* NbIrSn [F-43m]: PBEsol+DMFT highest long-lived on-site d-electron moment in the paramagnetic (PM) phase 0.000 Bohr magnetons, largest instantaneous d-shell magnetic moment 1.710 Bohr magnetons
* trigonal Ga3BN3P [P3m1]: r2SCAN volume per atom 11.6 Å³ per atom
* CdSn2Se2Te [P3m1], -1.5% biaxial strain in the (0001) plane: HISS+SOC electronic density of states near the Fermi level (within about 0.2 eV) 0.018 states/eV per atom, strain energy per atom 3.275 meV atom⁻¹, average in-plane normal stress (+ tensile, − compressive) -1.224 GPa
* Na4GaI2Cl3 [Cm]: PBEsol static dielectric constant ε0 13.2
* CoGe2 [Pnnm], on the lattice of IrGe2: r²SCAN+rVV10 net magnetization 0.30 μ_B/atom
* AuSn [R-3m]: MS1 volume per atom 22.2 Å³ per atom; vs measured: AuSn (P63/mmc): volume = 22.35 Å³/atom (diffraction)
* tetragonal SrScAs [P4/nmm]: PBEsol electronic density of states near the Fermi level (within about 0.2 eV) 0.844 states/eV per atom, Hill shear modulus 21.71 GPa, modulus of elasticity (Hill average) 49.61 GPa, elastic stiffness coefficient c11 87.16 GPa, elastic stiffness coefficient c12 16.01 GPa, elastic stiffness coefficient c13 10.62 GPa
* triclinic As4O7 [P-1]: rVV10 lowest Γ-point phonon frequency excluding acoustic modes (imaginary reported as negative) 46.11 1/cm